PBEsol predicts that monoclinic Mg2Pd3AuZn10 (Cm) has a volume of 15.0 Å³ per atom.
PBEsol gives hexagonal Hf2ZrNbN4 (P-6m2) a volume of 11.2 Å³ per atom.
PET-OMat-S (machine-learned potential) gives orthorhombic CaTi2InGa3 (Fmm2) a volume of 19.2 Å³ per atom.
PET-OMat-S (machine-learned potential) gives orthorhombic ZrNbFe2AsP (Pmn21) a volume of 14.0 Å³ per atom.
PBEsol gives tetragonal V2Al (I4/mmm) a volume of 13.8 Å³ per atom.
PET-MAD-S 1.6 (machine-learned potential) predicts that PtAgBi6 (R-3) (remark: doubtful: it relaxed to a cell whose proportions differ from the given one's by over 8%) has a volume of 29.4 Å³ per atom.
r2SCAN gives cubic PdIn (Pm-3m) a volume of 17.4 Å³ per atom.
PET-OMAD-S (machine-learned potential) gives Y4CSeS (Imma) a volume of 23.2 Å³ per atom.
r2SCAN predicts that orthorhombic RbNaCdSe2 (Cccm) has a volume of 30.3 Å³ per atom.
rVV10 predicts that RhMn3Se8 (P-3m1) has a volume of 20.9 Å³ per atom.
PBEsol gives tetragonal Rb2PdH4 (P42/mnm) a volume of 20.4 Å³ per atom. Experiment gives it a volume of 20.60 Å³/atom (diffraction).
PBEsol predicts that Zr2Ti2CrN5 (I4/mmm) has a volume of 10.3 Å³ per atom.
PBEsol predicts that monoclinic Sc2CrF8 (C2/m) has a volume of 12.6 Å³ per atom.
PBEsol gives Ti5MoMn6 (Immm) a volume of 12.7 Å³ per atom.
r2SCAN predicts that Ni10HgAu (C2/m) (remark: doubtful) has a volume of 11.9 Å³ per atom.
r2SCAN gives orthorhombic Fe3Ga2Ge4 (Cmcm) (remark: doubtful) a volume of 14.2 Å³ per atom.